* intermetallic NbIr3 [P6_3/mmc, hexagonal]: r2SCAN meta-GGA average volume per atom 15 Å3/atom; vs experiment: NbIr3 (Pm-3m): volume = 14.75 Å³/atom (diffraction)
* intermetallic Y3Cu2Ga9 [C2/m, monoclinic], Al_Ga center (6-fold site), 1 in every 18 substituted: DFT-LDA (remark: doubtful: the cells may differ in a second way, such as a distortion that only some of them made, so their differences needn't come from the stated change) DOS within ~0.4 eV of E_F 0.330 states/eV per atom